Computed values

At the SCAN+rVV10 level, hexagonal ZrAuGa in #186 shows a volume of 18.1 Å³ per atom.
At the LDA level, L12 AgCu3 (lattice fixed to that of PdCu3) (remark: without LO-TO splitting) shows a maximum zone-center phonon frequency (no LO-TO splitting) of 266 cm⁻¹.
According to r2SCAN+SOC, monoclinic wolframite ScNbO4 (uniaxial [001] strain of +1%) has a volume of 11.7 Å³ per atom.
According to SevenNet-0 (machine-learned potential), monoclinic Pd2AgAu in #10 has a formation energy per atom of -0.05 eV per atom.
According to PBEsol, hexagonal Ti2Sn in #189 has a formation energy per atom of -0.25 eV per atom.
At the r2SCAN level, MgZnO2 in P3m1 (+4.5% uniaxial strain along [0001], other dimensions held) shows an E(ε) − E(0) of 13.51 meV per atom and a uniaxial normal stress (compression negative) of 8.343 GPa.
According to MS-B86bl, rhombohedral Zr2InN in #160 has a formation energy per atom of -1.07 eV per atom.
At the AM05 level, monoclinic NaAuPbSe2 in #13 shows a calculated energy band gap of 0.82 eV.
At the SCAN+rVV10 level, rhombohedral ordered Cs0.8K0.2H in #166 shows a formation energy per atom of -0.28 eV per atom.
At the PBEsol+D3(BJ) level, tetragonal MgAg2GeS4 in #82 shows a direction-averaged hole mass mh (harmonic mean) of 0.559 m₀.
According to PBE0+SOC, tetragonal RbIn4I5 in #87 (biaxial ε∥ = +2.25%, (001) plane) has a calculated Eg^dir of 3.125 eV, an E(ε) − E(0) of 4.242 meV per atom and an average of the two in-plane principal stresses (tension taken as positive) of 0.611 GPa.
At the PBEsol+D3(BJ) level, lime (CaO) (biaxial ε∥ = -3%, (111) plane) shows a calculated energy band gap of 3.47 eV. Experiment gives unstrained CaO (Fm-3m) an optical gap of 6.9 eV (at an unstated temperature).